PET-OMat-S (machine-learned potential) gives TaNb3S8 (space group P-6m2) (remark: doubtful: it includes the strain energy of another functional's geometry) a formation energy of -1.02 eV per atom.
HSE06@PBE predicts that rhombohedral AgTaO3 (space group #161) has a calculated electronic band gap of 3.88 eV.
r²SCAN predicts that a freestanding sheet of WMoReS6 (-1.2% uniaxial strain in its plane, at right angles to a shortest lattice vector) has a resulting in-plane strain in the transverse direction of 0.502 %.
Experimentally, BP (cubic, F-43m) has a density of 2.9 g/cm³ (298 K). rev-vdW-DF2 gives BP (space group #194) a D_calc of 2.174 g/cc, a mean nearest-neighbor separation of 1.855 angstrom, a cell length a of 3.212 angstrom, a lattice parameter c of 7.143 angstrom and a P-site bond length averaged over the 3 nearest neighbours of 1.855 angstrom.
GGA-PBE gives a freestanding sheet of PtS2 a minimum optical phonon frequency ω_min at the Γ point (imaginary modes negative) of 286.5 1/cm.
r²SCAN gives TiTaWN3 (space group #6) (at 3 GPa) a cell length a of 5.729 angstrom, a length of lattice vector b of 2.883 angstrom, a lattice parameter c of 7.526 angstrom, a D_calc of 12.42 g/cc, a mean nearest-neighbor separation of 2.156 angstrom and a shortest Ti nearest-neighbour distance of 2.149 angstrom.
r²SCAN gives MgSiN2 (space group #187) a V/N of 9.7 Å^3/atom.
GFN1-xTB (tight binding) gives Ga2AlAs3 (space group #186) a V/N of 23.2 Å^3/atom.
Experimentally, GeO2 (α, tetragonal, P42/mnm) has a density of 6.239 g/cm³ (293 K). GGA-PBEsol predicts that GeO2 (space group #46) has a D_calc of 3.017 g/cc, a mean nearest-neighbor separation of 1.745 angstrom, a cell length a of 10.92 angstrom, a length of lattice vector b of 8.300 angstrom, a lattice parameter c of 5.080 angstrom and a Ge-site bond length averaged over the 4 nearest neighbours of 1.752 angstrom.
CHGNet 0.3.0 (machine-learned potential) gives InGaSc2N4 (space group #160) (-3% biaxial strain in the (0001) plane) a V/N of 13.8 Å^3/atom.
PBE+D3 predicts that SrLaGaO4 (space group I4mm) (+1.5% biaxial strain in the (110) plane, other dimensions held) has a strain energy of 5.814 meV per atom and a mean biaxial stress (tension positive) of 4.755 GPa.
PBE0 predicts that LaTaO4 (space group #13) (+1% uniaxial strain along [001], other dimensions held) has a calculated E_g^dir of 6.565 eV.
GGA-PBEsol predicts that Ge5Si (space group #44) (-1% uniaxial strain along [100]) has a cell length a of 3.953 angstrom, a length of lattice vector b of 11.97 angstrom, a lattice parameter c of 5.658 angstrom, a D_calc of 4.854 g/cc, a mean nearest-neighbor separation of 2.420 angstrom and a shortest Si nearest-neighbour distance of 2.406 angstrom.
GGA-PBEsol predicts that InAgBr2 (space group #160) has a formation energy of -0.46 eV per atom.
GGA-PBEsol gives WNbMo2 (space group P2/m) a minimum optical phonon frequency ω_min at the Γ point (imaginary modes negative) of 159.2 1/cm.
GGA-PBEsol predicts that Ca2HgSb (space group #225) (+3% biaxial strain in the (111) plane, other dimensions held) (remark: doubtful) has a strain energy of 12.59 meV per atom.
Measurements on WMoSe4 (alloy, P63/mmc) find a smallest direct gap of 1.56 eV (optical absorption at room temperature). GFN1-xTB (tight binding) gives WMoSe4 (space group #187) (remark: doubtful: it relaxed to a cell whose proportions differ from the given one's by over 8%) a calculated E_g^dir of 1.284 eV.
GGA-PBE gives Pb4SnSe5 (space group I4/mmm) (+0.8% uniaxial strain along [001]) a calculated electronic band gap of 0.15 eV.
As measured, PtSn (P63/mmc) has a volume of 19.78 Å³/atom (diffraction). GGA-PBEsol gives PtSn (space group #221) a V/N of 18.4 Å^3/atom.
SevenNet-0 (machine-learned potential) gives IrPt2PdSi4 (space group #6) a G_VRH of 20.47 GPa, a Hill Young's modulus E_H of 58.56 GPa, a ν_VRH of 0.430, an isotropic aggregate V_P of 3.909 km s⁻¹, a v_t (polycrystal) of 1.366 km s⁻¹ and a θ_D from elastic constants of 186.8 K.
GGA-PBEsol gives AuAlGe2O6 (space group #25) (at 5 GPa) a cell length a of 3.268 angstrom, a length of lattice vector b of 9.000 angstrom, a lattice parameter c of 3.605 angstrom, a D_calc of 7.285 g/cc, a mean nearest-neighbor separation of 1.881 angstrom and a Ge-site bond length averaged over the 5 nearest neighbours of 1.881 angstrom.
PW91 predicts that Sn2PbSi (space group P-4m2) has a V/N of 33.8 Å^3/atom.
GGA-PBE gives ZrTi3O8 (space group #21) a cell length a of 5.448 angstrom, a length of lattice vector b of 10.03 angstrom, a lattice parameter c of 5.456 angstrom, a D_calc of 4.042 g/cc, a mean nearest-neighbor separation of 1.956 angstrom and a shortest O nearest-neighbour distance of 1.926 angstrom.
When SrTiO3 (perovskite, Pm-3m) is measured, the band gap is 3.3 eV. HSE gives SrTiO3 (space group #38) a calculated electronic band gap of 3.42 eV.